compound & space group & system & functional & remark & result & measured \\
\hline
Zr4NiGa & P4/mcc & at 9 GPa & DFT-r2SCAN & - & volume change -6.645 % & - \\
WMoS2Se2 & P-6m2 & - & GFN1-xTB (tight binding) & doubtful: it relaxed to a cell whose proportions differ from the given one's by over 8% & computed electronic band gap 0.5 eV & WMoS2Se2 (alloy, P63/mmc): optical gap 1.74 eV (nanostructure, UV-Vis absorbance) \\
Na2CuF4 & P21/c & (010)-plane biaxial strain: +2.4%, cell clamped out of plane & DFT-HSE06 & - & net spin moment 0.1 μB/atom & - \\
TiMnIrRu & P-43m & - & HSE03 & doubtful: it includes the strain energy of another functional's geometry & energy relative to the F-43m ordering -17.60 meV/atom & - \\
L12 Pt3Sn & Pm-3m & - & DFT-HSE06 & - & density of states within about 0.2 eV of the Fermi energy 0.184 states/eV per atom; average v_F 5.009 10⁵ m/s & - \\
Cs2PtI6 (cesium platinum iodide) & Fm-3m & (111) biaxial strain, ε = -0.75% & DFT-PBEsol & doubtful & directionally averaged hole effective mass (harmonic mean) 0.740 m_0 & - \\
TiMoNi2Al4 & Pmm2 & - & rev-vdW-DF2 & - & ΔH_f -0.3 eV atom⁻¹ & - \\
Ti2Ni7 & C2/m & - & v2-sregTM & - & density of states within about 0.2 eV of the Fermi energy 0.960 states/eV per atom & - \\
α-sodium monouranate & - & - & DFT (LDA) & - & atomic volume 13 Å3/atom & Na2UO4 (Pccn): volume 14.49 Å³/atom (diffraction) \\
Zn2SbTi3O8 & R-3m & - & r2SCAN+SOC & - & density of states within about 0.4 eV of the Fermi energy 0.360 states/eV per atom & - \\
C4H12Ge & Pnma & - & HSE06+D3(BJ) & - & CBM effective mass 0.55 m_0 & - \\
TaCu2 & Cmcm & - & DFT-PBEsol & - & ΔH_f 0.1 eV atom⁻¹ & - \\